{"formula": "triclinic C34H54Se2", "sg": "#2", "xc": "r2SCAN+D3(BJ)", "remark": "doubtful: the cell isn't fully relaxed", "theoretical band gap Eg [eV]": 2.78}
{"formula": "monoclinic Sc6Zn6SnPb2", "sg": "#12", "xc": "DFT (LDA)", "theoretical band gap Eg [eV]": 0.00}
{"formula": "Co4Pd3", "sg": "C2/m", "case": "no spin", "xc": "BEEF-vdW", "theoretical band gap Eg [eV]": 0.00}
{"formula": "SC16 gallium arsenide", "sg": "#205", "case": "+1% uniaxial strain along [110]", "experiment": "unstrained GaAs (phase not stated): band gap = 1.42 eV (crystalline material)", "xc": "hybrid DFT (HSE06)", "theoretical band gap Eg [eV]": 0.00}
{"formula": "orthorhombic BaAu2VSe4", "sg": "#23", "case": "spins ferromagnetic", "xc": "DFT-PBEsol", "theoretical band gap Eg [eV]": 0.00}
{"formula": "tetragonal ordered Hf0.75Zr0.25O2", "sg": "#115", "case": "-2% biaxial strain in the (001) plane", "xc": "vdW-DF-C09", "theoretical band gap Eg [eV]": 4.44}
{"formula": "orthorhombic PbMg2Se2Te", "sg": "#71", "case": "+2.25% uniaxial strain along [001], other dimensions held", "xc": "hybrid DFT (HSE06)", "theoretical band gap Eg [eV]": 1.01}
{"formula": "monoclinic Ti2ZrMoS8", "sg": "#10", "case": "-2.25% uniaxial strain along [100]", "xc": "hybrid DFT (HSE06)", "theoretical band gap Eg [eV]": 0.00}
{"formula": "tetragonal La2AgPtGa4Al8", "sg": "#139", "xc": "DFT-PBEsol", "theoretical band gap Eg [eV]": 0.00}
{"formula": "UCoGa5", "sg": "P4/mmm", "case": "+1.5% biaxial strain in the (001) plane", "experiment": "unstrained UCoGa5 (P4/mmm): band gap = 0 eV (a metal, no gap)", "xc": "hybrid DFT (HSE06)", "theoretical band gap Eg [eV]": 0.00}
{"formula": "anatase titanium dioxide", "sg": "#141", "case": "-1.5% uniaxial strain along [100], other dimensions held", "experiment": "unstrained TiO2 (anatase, I41/amd): band gap = 3.3 eV (298 K, stated as direct)", "xc": "hybrid DFT (HSE06)", "theoretical band gap Eg [eV]": 3.78}
{"formula": "cubic NbPt3", "sg": "#221", "case": "+1.5% uniaxial strain along [001]", "xc": "AM05", "theoretical band gap Eg [eV]": 0.00}
{"formula": "Sr4Mg4SnGe3", "sg": "Pm", "xc": "hybrid DFT (HSE06)", "theoretical band gap Eg [eV]": 0.38}
{"formula": "tetragonal Ni2InBi", "sg": "#99", "xc": "hybrid DFT (HSE06)", "theoretical band gap Eg [eV]": 0.00}
{"formula": "Fe2P2O7", "sg": "P21/c", "xc": "hybrid DFT (HSE06)", "theoretical band gap Eg [eV]": 3.59}
{"formula": "triclinic C10H10Cl2CdN6O2", "sg": "#2", "case": "+2.4% biaxial strain in the (001) plane", "xc": "rVV10", "theoretical band gap Eg [eV]": 2.46}
{"formula": "hexagonal indium antimonide", "sg": "#187", "case": "on the lattice of InBi", "experiment": "unstrained InSb (sphalerite, F-43m): band gap = 0.18 eV (at Γ)", "xc": "DFT (r2SCAN)", "theoretical band gap Eg [eV]": 0.00}
{"formula": "trigonal Ni2AuCuSn4", "sg": "#149", "xc": "HSE12s", "theoretical band gap Eg [eV]": 0.00}
{"formula": "LaCuGe", "sg": "P-6m2", "case": "+1.5% biaxial strain in the (0001) plane", "xc": "vdW-DF3-opt1", "theoretical band gap Eg [eV]": 0.00}
{"formula": "tetragonal hafnium disulfide", "sg": "#137", "experiment": "HfS2 (P-3m1): band gap = 2.02 eV (300 K, transmittance and thermoreflectance)", "xc": "hybrid DFT (HSE06)", "theoretical band gap Eg [eV]": 1.48}
{"formula": "InB3N2As2", "sg": "Cm", "case": "at 3 GPa", "xc": "DFT (r2SCAN)", "theoretical band gap Eg [eV]": 0.00}
{"formula": "monoclinic Ag2P2S7", "sg": "#12", "xc": "hybrid DFT (HSE06)", "theoretical band gap Eg [eV]": 0.00}
{"formula": "rhombohedral ordered LiMg0.5Hg0.5N", "sg": "#160", "xc": "DFT-PBEsol", "theoretical band gap Eg [eV]": 0.00}
{"formula": "Tl8Al", "sg": "I4/mmm", "xc": "DFT (LDA)", "theoretical band gap Eg [eV]": 0.00}
{"formula": "orthoenstatite magnesium metasilicate", "case": "+3% shear strain between [010] and [001]", "experiment": "unstrained MgSiO3 (enstatite, Pbca): band gap = 8.8 eV (300 K, normal-incidence specular reflectance)", "xc": "hybrid DFT (HSE06)", "theoretical band gap Eg [eV]": 6.68}
{"formula": "cubic CoAgAl2", "sg": "#225", "xc": "AM05", "theoretical band gap Eg [eV]": 0.00}
{"formula": "orthorhombic V2NiRu7Si6", "sg": "#42", "case": "-0.75% biaxial strain in the (001) plane", "xc": "OFR2", "theoretical band gap Eg [eV]": 0.00}
{"formula": "KFeSe2", "sg": "C2/c", "case": "-1.5% biaxial strain in the (001) plane", "xc": "hybrid DFT (HSE06)", "theoretical band gap Eg [eV]": 1.96}
{"formula": "Ba2GeS3", "sg": "C2/c", "case": "on the lattice of Sr2GeS3", "xc": "DFT-PBEsol", "theoretical band gap Eg [eV]": 1.26}
{"formula": "tetragonal BaAgGa3", "sg": "#107", "case": "+3.38% shear strain between [001] and [100]", "xc": "DFT-PBEsol", "theoretical band gap Eg [eV]": 0.00}
{"formula": "Ga2AlB2P5", "sg": "R3m", "case": "+2% uniaxial strain along [0001]", "xc": "hybrid DFT (HSE06)", "theoretical band gap Eg [eV]": 1.38}
{"formula": "orthorhombic ordered Al0.6In0.4N", "sg": "#71", "xc": "HSE03", "theoretical band gap Eg [eV]": 3.06}